r²SCAN predicts that tetragonal Ce3Ni2B2N3 in I4/mmm, no. 139 has a net magnetization of 0.18 Bohr magnetons per atom.
r2SCAN+U gives monoclinic Sr2NpPuO6 in P21/c, no. 14 a net magnetization of 0.70 Bohr magnetons per atom.
r2SCAN+rVV10 predicts that triclinic C28H22CuN4O6 in P-1, no. 2 has a net magnetization of 0.02 Bohr magnetons per atom.
r²SCAN gives Mn2FeGa in P4/mmm a net magnetization of 0.00 Bohr magnetons per atom. In the lab, Mn2FeGa (tetragonal Heusler (D0_22-type), I4/mmm) shows a saturation moment per atom of 0.1775 μB (5 K, magnetometry).
r²SCAN gives Eu3IrO7 in Cmcm a net magnetization of 1.45 Bohr magnetons per atom.
r²SCAN predicts that orthorhombic Ba3Fe2Sn7 in Cmmm, no. 65 has a net magnetization of 0.00 Bohr magnetons per atom.
r²SCAN predicts that tetragonal La2FeAl4Ge2 in I4/mmm, no. 139 has a net magnetization of 0.06 Bohr magnetons per atom.
r²SCAN predicts that rhombohedral PuAl3 in R-3m, no. 166 has a net magnetization of 0.00 Bohr magnetons per atom.
r2SCAN+rVV10 gives monoclinic Cs2ReI4Br2 in C2/m, no. 12 a net magnetization of 0.00 Bohr magnetons per atom.
r²SCAN gives monoclinic FeAl (iron monoaluminide) in P21/m, no. 11 a net magnetization of 0.00 Bohr magnetons per atom.
r2SCAN+U predicts that monoclinic Ca3UTi4O12 in Pm, no. 6 has a net magnetization of 0.20 Bohr magnetons per atom.
r²SCAN gives orthorhombic Eu5Sn3S12 in Pmc21, no. 26 a net magnetization of 1.65 Bohr magnetons per atom.
r2SCAN+rVV10 gives orthorhombic La5Ga2Bi2 in Cmce, no. 64 a net magnetization of 0.12 Bohr magnetons per atom.
r2SCAN+U predicts that monoclinic LiNpBr5 in C2/c, no. 15 has a net magnetization of 0.00 Bohr magnetons per atom.
r2SCAN+U predicts that trigonal BaZnMnF6 in P312, no. 149 has a net magnetization of 0.56 Bohr magnetons per atom.
r²SCAN gives rhombohedral Mn2AlCr3Se8 in R-3m, no. 166 a net magnetization of 1.36 Bohr magnetons per atom.
r2SCAN+rVV10 gives monoclinic Sr3Ce2ThBi6 in C2/m, no. 12 a net magnetization of 0.00 Bohr magnetons per atom.
r2SCAN+U predicts that LiNiAsO4 in Pnma has a net magnetization of 0.00 Bohr magnetons per atom.
r²SCAN gives orthorhombic CrCoGe in Pnma, no. 62 a net magnetization of 0.00 Bohr magnetons per atom.
r2SCAN+U predicts that triclinic Mn3O4F2 in P-1, no. 2 has a net magnetization of 0.00 Bohr magnetons per atom.
r2SCAN+U predicts that monoclinic Rb2Mn(HPO4)(H2PO4)F2 in P21, no. 4 has a net magnetization of 0.22 Bohr magnetons per atom.
r2SCAN+U+rVV10 gives triclinic Co(N2H5)2(SO4)2 in P-1, no. 2 a net magnetization of 0.00 Bohr magnetons per atom.
r2SCAN+U+rVV10 gives Cu2AsCl6 in C2/c a net magnetization of 0.11 Bohr magnetons per atom.
r2SCAN+U predicts that monoclinic KUCl5 in C2/c, no. 15 has a net magnetization of 0.00 Bohr magnetons per atom.